First-principles data

Q: What does r²SCAN give for the (110) surface of NaAlSe2 [I4/mcm]?
A: The γ_surf is 0.2 J/m².

Q: What does r²SCAN give for the (10-11) surface of Na2Sb4O11 [R-3c] (remark: may be polar)?
A: The γ_surf is 1.4 J/m².

Task: estimate the r2SCAN, harmonic result for triclinic Rb2Pb4O7 [No. 2] (element: Rb).
Answer: minimum optical phonon frequency at q = 0 (r2SCAN, imaginary given as negative) 39 cm-1, largest vibrational wavenumber at the Brillouin-zone centre (r2SCAN, LO shift omitted) 554 cm-1, r2SCAN frequency of the softest cell-doubling mode (imaginary shown as negative) 17 cm-1, r²SCAN minimum phonon frequency (negative if imaginary, otherwise set to 0) 0 cm-1, ω_max (r2SCAN) 559 cm-1 and r2SCAN phonon frequency averaged over all modes 238 cm-1

Task: estimate the r2SCAN, by a search for non-collinear orders result for antiperovskite Mn3PtN [Pm-3m].
Answer: net moment μ_net with unconstrained spin directions 0.00 μB per formula unit

Q: What does r²SCAN give for orthorhombic ScNiGa2 [No. 63]?
A: The r.m.s. velocity on the Fermi surface is 5.13 10⁵ m/s, the a-axis plasma frequency is 4.91 eV, the intraband plasma frequency for b-axis polarisation is 3.97 eV and the ħω_p,c is 3.35 eV.

Q: What does PBEsol, with the gap widened to HSE06's give for hexagonal CsSmO2 [No. 194] (remark: 4f levels left out)?
A: The ion-clamped dielectric constant (Eg increased to the HSE06 value) is 3.8 and the static relative permittivity εr with the bandgap opened to match HSE06 is 25.3.

Task: estimate the r2SCAN+rVV10 result for the (001) surface of SrOsSi [P4/nmm].
Answer: γ_surf 0.4 J/m²

Q: What does HSE give for GaAl4Sb5 [Imm2]?
A: The largest principal value of the lattice thermal conductivity tensor at 300 K (HSE06) is 44.99 W m⁻¹ K⁻¹.

Task: estimate the r2SCAN+rVV10, with independent particles result for KCd2Bi2 [P4/nmm].
Answer: optical constant k of the film at 193 nm 1.86 and index of refraction of the film at 193 nm 0.64

Task: estimate the r2SCAN+rVV10 result for orthorhombic InGaAsP(102) [No. 24].
Answer: IP 5.3 eV

Task: estimate the GGA-PBEsol result for orthorhombic Tc2Ge [No. 62].
Answer: atomic volume 14 Å³/atom

Task: estimate the an optimally tuned hybrid with spin-orbit coupling result for weberite strontium pyroantimonate.
Answer: computed VBM–CBM gap 4.3 eV
Measurements on it find a band gap of 3.86 eV (powder, UV-vis diffuse reflectance).

Q: What does r2SCAN+rVV10 give for orthorhombic CaAuIn2(010) [No. 63]?
A: The γ_surf is 0.9 J/m².

Q: What does r2SCAN+rVV10 give for tetragonal MgHg2Cd2Te5 [No. 119]?
A: The atomic volume is 34 Å³/atom.

Task: estimate the HSE result for tetragonal Ga2SiTe [No. 122].
Answer: minimum vertical separation between the two lowest conduction bands near the CBM (HSE06, up to 5 eV) 0.00 eV

Task: estimate the r²SCAN result for laurionite (lead hydroxide chloride).
Answer: computed VBM–CBM gap 3.9 eV